DFT results

r²SCAN+U run on triclinic Ni2ZrO4 (space group No. 1) finished: largest atomic magnetic moment = 1.68 Bohr magnetons, saturation magnetization = 0.20 T, energy advantage of parallel spin alignment over the best alternative arrangement = -39 meV per magnetic atom
spin-polarised G0W0 from HSE06 run on rhombohedral Ni3InIO8 (space group No. 166), start: HSE06 finished: height of the lowest empty d state above the conduction band bottom from one-shot GW on top of HSE06 = 2.40 eV
r²SCAN run on orthorhombic PdF4 (space group No. 43) finished: energy required to liberate one F2 molecule = 1.77 eV per molecule, weight fraction released as F2 in the first step = 10.4 %
G0W0 from HSE06 with spin-orbit coupling run on antiperovskite Sr3PbO (space group No. 221) finished: signed inversion gap at the G0W0 level (negative when bands are inverted) = -0.06 eV, energy margin of the class assignment at the G0W0 level = 0.06 eV, persistent inversion energy in the single-shot GW approximation = 0.00 eV
r²SCAN+rVV10 run on CoIr2S5 (space group P63/mmc) finished: cell volume per atom = 16.2 A^3/atom
r²SCAN+rVV10 run on trigonal FeScAlCrTe6 (space group No. 163) finished: magnetic moment per atom = 0.00 μB/atom
the RPA on formation and cohesion (on r²SCAN's orbitals) run on Sc3AlN (space group Pm-3m) finished: RPA formation energy = -1.11 eV per atom, cohesive energy E_coh from ACFDT-RPA = 5.07 eV per atom
SCAN run on monoclinic Na3MoN3 (space group No. 7) finished: ρ = 3.18 g/cc
r²SCAN+rVV10 run on triclinic RuTaO5 (space group No. 2) finished: heat of formation = -2.04 eV per atom
r²SCAN run on Li6LaAs3 (space group P1) finished: cell volume per atom = 18.0 A^3/atom
r²SCAN run on tetragonal CuPt2ScO6 (space group No. 134) finished: heat of formation = -1.26 eV per atom
r²SCAN run on monoclinic Mo3Ge2 (space group No. 12) finished: cell volume per atom = 15.1 A^3/atom
r²SCAN run on TiNbCrMnNi (space group Cm) (remark: the magnetic order is undecided) finished: largest atomic magnetic moment = 2.92 Bohr magnetons, saturation magnetization = 0.00 T, modulus of the electron spin polarization P(EF) = 0.00 %
r²SCAN run on rhombohedral FeGe2As (space group No. 160) finished: calculated E_gap = 0.00 eV
PBEsol run on orthorhombic MnTh2N3 (space group No. 71), (015) surface finished: electron work function = 2.52 eV
r²SCAN run on rhombohedral Ba3Ca2O5 (space group No. 166) finished: magnetic moment per atom = 0.00 μB/atom
r²SCAN+rVV10 run on rhombohedral AgAuF2 (space group No. 166) finished: magnetic moment per atom = 0.00 μB/atom
HSE06 run on ZnTe (space group F-43m) finished: calculated smallest direct gap = 2.32 eV [lab value: band gap 2.39 eV (2 K)]
HSE06 run on LuBiMn2Si2O10 (space group C2) finished: cell volume per atom = 11.6 A^3/atom
AFQMC on cohesion (against r²SCAN+rVV10) run on rhombohedral KNaBa2S3 (space group No. 160) finished: AFQMC correction to the cohesive energy = -0.16 eV per atom
r²SCAN+rVV10 run on TiRu2O7 (space group P21212) finished: heat of formation = -1.77 eV per atom
r²SCAN+U run on MnScThO5 (space group C2/m) finished: ρ = 6.70 g/cc, decomposition energy (negative if stable) = 64 meV per atom
r²SCAN run on Na2TcPb (space group P4/mmm) (remark: the magnetic order is undecided) finished: largest atomic magnetic moment = 0.12 Bohr magnetons, saturation magnetization = 0.00 T, modulus of the electron spin polarization P(EF) = 0.00 %, energy advantage of parallel spin alignment over the best alternative arrangement = 0.0 meV per magnetic atom
r²SCAN run on trigonal YIn3O6 (space group No. 157) finished: ρ = 6.47 g/cc, decomposition energy (negative if stable) = 53 meV per atom, cohesion energy = 5.14 eV per atom
r²SCAN run on monoclinic Ti3Ag2Ge3 (space group No. 11) finished: ρ = 7.29 g/cc, decomposition energy (negative if stable) = 82 meV per atom, cohesion energy = 4.34 eV per atom, density of states at the Fermi energy = 0.31 per eV per atom
r²SCAN+rVV10 run on monoclinic GeV2Se5 (space group No. 6) finished: ρ = 5.28 g/cc, decomposition energy (negative if stable) = 37 meV per atom, cohesion energy = 4.14 eV per atom, density of states at the Fermi energy = 0.24 per eV per atom
r²SCAN run on hexagonal Y3Co13B2 (space group No. 191) finished: heat of formation = -0.16 eV per atom
r²SCAN run on FeScGaAlN4 (space group Cm) finished: heat of formation = -1.13 eV per atom
r²SCAN run on skutterudite CoAs3 (space group Im-3), (301) surface, no spin (remark: may be polar) finished: surface energy γ = 1.32 J/m²
r²SCAN+rVV10 run on monoclinic AgFe2SnC2O4F12 (space group No. 12) finished: cell volume per atom = 14.4 A^3/atom
r²SCAN run on cubic Fe15Pd (space group No. 221) finished: magnetic moment per atom = 2.54 μB/atom
r²SCAN run on Fe3Co3Ga2 (space group Pmmm) finished: cell volume per atom = 11.7 A^3/atom